Simulation summary

tetragonal ordered W₀.₅Mo₀.₅Si₂(110) slab (P4/mmm), thickness t = 6.8 Å
functional: PET-OMat-S (machine-learned potential)
surface energy: 2.04 J/m²

MoSSe, 2D sheet
functional: PBE
remark: doubtful
ionization energy: 5.27 eV

trigonal ordered Hf₀.₇₅Zr₀.₂₅S₀.₇₅Se₁.₂₅ (P3m1), Ta incorporated on the Hf sublattice (site 3 of 3), 1 of 9 replaced
functional: LDA
remark: doubtful: the moment doesn't fit the electron count, so bands are partly filled on this k-mesh
net spin moment of the cell: 0.577 μB
largest spin moment on one atom: 0.221 μB

monoclinic BaSnP₂O₈ (C2/m)
functional: TPSS
theoretical widest gap near the Fermi level: 4.337 eV
theoretical gap between filled and empty levels: 4.337 eV
measured: optical gap 3.65 eV (UV absorption edge, UV-Vis absorption)

monoclinic MoP₄ (C2/c)
functional: PBE
remark: doubtful: it includes the strain energy of another functional's geometry
formation energy: -0.35 eV per atom

CuPt-ordered InAs₀.₅Sb₀.₅(112̄0) slab, thickness t = 4.5 Å
functional: PBE
theoretical band gap: 1.24 eV
measured: InAs0.5Sb0.5 (alloy, zinc blende, F-43m): band gap 0.11 eV (film, 5 K, magneto-infrared transmission)

trigonal TiTaN₂ (P3̄m1), neutral missing Ti atom, 36-atom cell, μi = μi(pure element)
functional: LDA
remark: doubtful: it includes the strain energy of another functional's geometry
formation energy: 3.78 eV

orthorhombic ordered CdS₀.₄Se₀.₄Te₀.₂ (Imm2)
functional: Stillinger-Weber (force field)
lowest optical phonon at the zone centre (negative if imaginary): 60.18 cm⁻¹

Ca2SeTe (R3m), (11-20) surface, 9.5 Å film
functional: HSE06@PBE
electron affinity: 2.50 eV

Bi3SbSe3Te3, sheet
functional: revPBE
electron affinity: 4.71 eV

Ti₂Zn, (001) slab, ~11 Å thick, outermost Ti replaced by Zr
functional: PBEsol
work function: 4.28 eV

CuAu-ordered GaP₀.₅As₀.₅ (P4̄m2)
functional: SevenNet-0 (machine-learned potential)
highest zone-centre vibration of the computed cell: 314.8 cm⁻¹

monoclinic Hf₂ZrSTeSe₄ (Cm)
functional: HSE03
theoretical band gap: 0.50 eV

Ir2GeSi (P21), (100) surface, 9.7 Å film
functional: PBE
mean distance to the nearest neighbour: 2.485 Å
distance between the film's outermost nuclei: 8.197 Å
shortest distance between two atoms: 2.390 Å

rhombohedral ordered Ga₀.₄Al₀.₆As₀.₈Sb₀.₂ (R3m)
functional: PBEsol
remark: without LO-TO splitting
highest zone-center phonon: 374 cm⁻¹

tetragonal LaSi₂NbO₈ (I4̄m2)
functional: PBEsol
remark: doubtful
hole mass (harmonic mean over directions): 1.248 m_e